DFT results

According to r2SCAN+rVV10, TaSCl (R3m, rhombohedral) has a formation enthalpy of -1.37 eV per atom. At the r2SCAN+U level, cobalt pyroborate (C2, monoclinic) shows a density of 3.01 g/cm^3 and a ΔE vs. competing phases of 138 meV per atom. At the r²SCAN level, rubidium auride (Pm-3m, cubic) shows an atomic volume of 34.4 Å³/atom. In experiments on it, the volume is 34.41 Å³/atom (293 K, diffraction). According to HSE06, CuTlTe (Pnma, orthorhombic) has a theoretical smallest direct gap of 1.34 eV. At the r²SCAN level, GaRh2NpSi (P4/nmm, tetragonal) shows a maximum local magnetic moment of 3.63 μB, a saturation magnetic polarisation J_s of 0.00 T, an absolute spin polarisation at the Fermi level of 0.0 % and an energy change from FM to the most stable non-FM ordering of -18 meV per magnetic atom. At the r²SCAN level, Be2NaF5 (Cc, monoclinic) shows an atomic volume of 12.2 Å³/atom. At the r²SCAN level, lithium metaborate (P4_12_12, tetragonal) shows a density of 2.85 g/cm^3, a ΔE vs. competing phases of 19 meV per atom and a cohesive energy of 5.91 eV per atom. When LiBO2 (P21/c) is measured, the density is 2.18 g/cm³. According to HSE06, tripotassium hexahydridoaluminate (Fm-3m, cubic) has a theoretical smallest direct gap of 4.30 eV, a density of 1.63 g/cm^3 and a ΔE vs. competing phases of 17 meV per atom.